Simulation summary

With r2SCAN, we obtain for Pt₁₁Ga₅ [P2/m] a bulk resistivity times mean free path along the axis where the product is largest of 44.9 ×10⁻¹⁶ Ω m². Calculations on Pd5Au2Te [I4/mmm] with r2SCAN yield an imaginary part of the interband dielectric function at 3 eV of 10 and an imaginary part of the interband dielectric function at 5 eV of 5.3. With r2SCAN, we obtain for Y₂MgSn [P4/mmm] an E_form of -0.50 eV per atom. Experimentally, TmCoO3 (Pnma) has a volume of 10.13 Å³/atom (diffraction). With r2SCAN+U, we obtain for thulium cobaltite [Pnma] a mean atomic volume of 9.9 Å3/atom. With r2SCAN, we obtain for Mn2VGe [P4/mmm] a single-crystal elastic constant C11 of 185 GPa, a single-crystal elastic constant C12 of 28.2 GPa, a single-crystal elastic constant C13 of 78.4 GPa, a single-crystal elastic constant C33 of 113 GPa, a single-crystal elastic constant C44 of 99.2 GPa and a single-crystal elastic constant C66 of 57.7 GPa. With r2SCAN+rVV10, we obtain for gadolinium-155 Mössbauer spectra of PbGdAgSe₃ [P2₁/m] a Gd isomer shift relative to the SmPd₃ source of 0.52 mm/s, a Gd quadrupole coupling constant of -1.31 mm/s, an electric field gradient (EFG) V_zz at gadolinium nuclei of -2.97 ×10²¹ V/m² and a η_Q(Gd) of 0.85. Calculations on Sc₅AgAu₄ [P4/mmm] with r2SCAN yield an electric field gradient (EFG) V_zz at silver nuclei of 2.25 ×10²¹ V/m² and a η_Q(Ag) of 0.00. Calculations on CaZr₄Ru₅ [P4/mmm] with r2SCAN yield a K_0 of 150 GPa. Calculations on Hf₂RuB₂ [P4/mbm] with r2SCAN yield a single-crystal elastic constant C11 of 467 GPa, a single-crystal elastic constant C12 of 107 GPa, a single-crystal elastic constant C13 of 138 GPa, a single-crystal elastic constant C33 of 386 GPa, a single-crystal elastic constant C44 of 187 GPa and a single-crystal elastic constant C66 of 177 GPa. With r2SCAN, we obtain for NaHoS₂ [R3̄m] a modulus of rigidity (G) of 34.6 GPa, a tensile modulus of 84.6 GPa, a Poisson's coefficient ν of 0.22, a calculated density of 4.69 g/cm³, a bulk modulus of 49.4 GPa and an A^U of 0.41. With r2SCAN, we obtain for LaVOSe₂ [C2/m] a largest local spin moment inside an integration sphere of 1.86 Bohr magnetons. In the lab, Ba3As2 (phase not stated) shows a density of 4.1 g/cm³ (288 K). Calculations on barium arsenide [R3̄c] with r2SCAN+rVV10 yield an energy above the hull (EAH) of 76 meV/atom, a crystal binding energy relative to isolated atoms of 3.84 eV per atom and a calculated density of 4.30 g/cm³. With r2SCAN, we obtain for Sc₈Fe₂Pt [C2/m] a N(E_F) including spin-orbit coupling of 0.79 per eV per atom and a cohesive energy including spin-orbit coupling of 4.38 eV per atom. With r2SCAN, we obtain for ScHfRh2 [Fm-3m] a Sc 3d partial density of states at the Fermi level per eV per Sc atom of 0.51, a Hf 5d partial density of states at the Fermi level per eV per Hf atom of 0.75 and a Rh 4d partial density of states at the Fermi level per eV per Rh atom of 0.68. Calculations on La₃NpP₂N₈ [P3̄m1] with r2SCAN yield an electron eff. mass (ab plane) of 2.5 m0. With r2SCAN+U shifted to the HSE06 gap, we obtain for RaNiF4 [Cmc21] an E_onset (direct absorption, α = 1/μm) of 6.28 eV, a computed absorption onset energy minus bandgap of 0.17 eV, an E_onset (direct absorption, α = 10/μm) of 6.85 eV, a 589 nm absorption coefficient due to k-conserving transitions of 0.00 per μm and a theoretical maximum power conversion efficiency of a 0.5 μm thick solar cell from direct absorption of 0.0 %.